Computed values

| Compound | Space group | System | Theory | Remark | Result | observed |
|---|---|---|---|---|---|---|
| In2GaAlSb4 | P3m1 | - | PBE+D3(BJ) | - | electronic DOS in a window of about ±0.2 eV centered on the Fermi energy 0.024 states/eV per atom | - |
| cubic perovskite TiCaO$_3$ | - | - | DFT-PBE | without LO-TO splitting | ω$_{max}$(Γ) 558 cm⁻¹ | - |
| monoclinic ScB$_3$O$_6$ | C2, no. 5 | - | DFT-PBE | without LO-TO splitting | ω$_{max}$(Γ) 1482 cm⁻¹ | - |
| monoclinic Mo$_4$SSe$_7$ | Cm, no. 8 | - | GFN1-xTB (tight binding) | doubtful: it relaxed to a cell whose proportions differ from the given one's by over 8% | electron effective mass m* 1.03 mₑ | - |
| trigonal Al$_2$GaPAs$_2$ | P3m1, no. 156 | -0.5% [0001] uniaxial strain | GFN1-xTB (tight binding) | - | cell volume per atom 22.1 Å3/atom | - |
| orthorhombic HfSi | Cmmm, no. 65 | with the lattice vectors of TiSi | DFT-PBE | - | electronic DOS in a window of about ±0.2 eV centered on the Fermi energy 0.317 states/eV per atom; mean Fermi speed 6.992 10⁵ m/s | - |
| monoclinic Pb$_3$Se$_2$Te | C2/m, no. 12 | (001) biaxial strain, ε = +2% | GFN1-xTB (tight binding) | - | cell volume per atom 27.7 Å3/atom | - |
| cubic Li$_3$SbTe$_4$ | Pm$\bar{3}$m, no. 221 | - | DFT-PBEsol | - | softest optical mode frequency at q = 0 (negative if unstable) -28.67 cm⁻¹ | - |
| tetragonal Ti$_2$TaBa$_3$O$_9$ | P4/mmm, no. 123 | +1.5% [110] uniaxial strain | DFT-PBE | - | mean transverse strain ε$_{trans}$ -0.383 % | - |
| trigonal C$_3$Si$_5$ | P3m1, no. 156 | - | DFT-r2SCAN | - | cell volume per atom 12.2 Å3/atom | - |
| C54 TiSi$_2$ | Fddd, no. 70 | at 9 gigapascals | DFT-r2SCAN | - | calculated E$_g$ 0.00 eV | TiSi2 (face-centred orthorhombic, Fddd) at ambient pressure: band gap 0 eV (a metal, no gap) |
| AlB2-type HfB$_2$ | - | (0001) biaxial strain, ε = +2.4% | DFT-PBEsol | - | softest optical mode frequency at q = 0 (negative if unstable) 439.6 cm⁻¹ | - |
| GaAs | P63/mmc | - | DFT-PBE | - | cell volume per atom 20.4 Å3/atom | GaAs (F-43m): volume 22.59 Å³/atom (diffraction) |
| tetragonal SnHfPb$_2$O$_6$ | P4/mmm, no. 123 | - | DFT-PBE | - | theoretical density 9.441 g/cm³; mean nearest-neighbour (NN) spacing 2.232 Å; length of lattice vector a 4.154 Å; unit-cell parameter c 8.232 Å; mean distance d$_{avg}$ of the 12 nearest atoms from the Pb site 2.928 Å | - |
| monoclinic NiPd$_3$Ge$_2$Si$_2$ | Pm, no. 6 | - | DFT-PBEsol | - | shortest Pd–neighbor distance in the first coordination shell 2.350 Å; longest Pd–X distance (X = first-shell neighbor) 2.908 Å | - |
| Sn$_3$TiS$_8$ | - | free-standing 2D crystal | WC | - | harmonic average of the effective mass of holes over crystal directions 0.309 mₑ | - |
| pyrochlore Zr$_2$Y$_2$O$_7$ | - | - | SevenNet-0 (machine-learned potential) | - | cell volume per atom 13.5 Å3/atom | - |
| high-temperature clinoenstatite (MgSiO3) | C2/c | +1.5% biaxial strain in the (001) plane | PBE0 | - | calculated minimum direct energy gap 7.464 eV | unstrained MgSiO3 (enstatite, Pbca): band gap 8.8 eV (300 K, normal-incidence specular reflectance) |
| cubic TaKO$_3$ | - | - | DFT-r2SCAN | doubtful | harmonic average of the effective mass of holes over crystal directions 1.472 mₑ | - |
| cubic Co$_2$Hf | Fd$\bar{3}$m, no. 227 | - | DFT (LDA) | doubtful | formation energy -0.50 eV/atom | formation enthalpy -118 kJ/mol (by direct synthesis calorimetry) |
| cubic perovskite CaHfO3 | Pm-3m | at 12 GPa | HSE06@PBE | - | calculated E$_g$ 5.67 eV | - |
| Sn3S4Se2 | - | sheet, -0.75% uniaxial strain in its plane, at right angles to a shortest lattice vector | PBE+D3 | - | E$_{vac}$ − E$_{VBM}$ 6.22 eV | - |
| B2 RhFe | Pm$\bar{3}$m, no. 221 | - | DFT-PBE | - | cell volume per atom 13.6 Å3/atom | volume 13.41 Å³/atom (diffraction) |
| HfZr3C4 | P4/mmm | +1% biaxial strain in the (001) plane, other dimensions held | DFT-PBEsol | - | mean nearest-neighbour (NN) spacing 2.320 Å; shortest C–neighbor distance in the first coordination shell 2.309 Å; longest C–X distance (X = first-shell neighbor) 2.351 Å | - |
| cubic GaCu$_2$Ag | F$\bar{4}$3m, no. 216 | - | DFT-PBEsol | without LO-TO splitting | ω$_{max}$(Γ) 191 cm⁻¹ | - |
| rhombohedral GeGa$_2$S$_4$ | R$\bar{3}$m, no. 166 | - | rev-vdW-DF2 | - | length of lattice vector a 3.620 Å; unit-cell parameter c 35.52 Å; theoretical density 4.205 g/cm³; mean nearest-neighbour (NN) spacing 2.479 Å; shortest S–neighbor distance in the first coordination shell 2.371 Å; longest S–X distance (X = first-shell neighbor) 2.697 Å | - |
| monoclinic CrMoO$_6$ | Pm, no. 6 | - | DFT-PBE | doubtful | electron effective mass m* 3.31 mₑ | - |
| hexagonal Mn$_5$Ge$_3$ | P6$_3$/mcm, no. 193 | with the lattice vectors of Mn$_5$Si$_3$ | AM05 | - | electronic DOS in a window of about ±0.4 eV centered on the Fermi energy 0.903 states/eV per atom; spin polarization ratio near the Fermi energy -4.39 %; maximum site-projected spin moment 2.800 μB | unstrained Mn5Ge3 (hexagonal Mn5Si3-type (D8_8), P63/mcm): ordered moment 2.35 μB (powder, for Mn, 50 K, vibrating sample magnetometry) |
| orthorhombic VGeSi | Fdd2, no. 43 | +0.75% [100] uniaxial strain | DFT (LDA) | - | calculated E$_g$ 0.00 eV | - |
| trigonal Nb$_2$Ba$_4$O$_9$ | P$\bar{3}$m1, no. 164 | - | DFT-PBE | doubtful | harmonic average of the effective mass of holes over crystal directions 2.200 mₑ | - |
| In2GaAlN4 | #6 | uniaxial strain ε = -1% along [001] | DFT-PBEsol | - | calculated E$_g$ 0.61 eV | - |
| trigonal Ge$_2$Ga$_2$Te$_5$ | P$\bar{3}$m1, no. 164 | (0001) biaxial strain, ε = +1.2% | DFT (LDA) | doubtful | electronic DOS in a window of about ±0.2 eV centered on the Fermi energy 0.362 states/eV per atom; E$_{strain}$ 2.001 meV atom⁻¹ | - |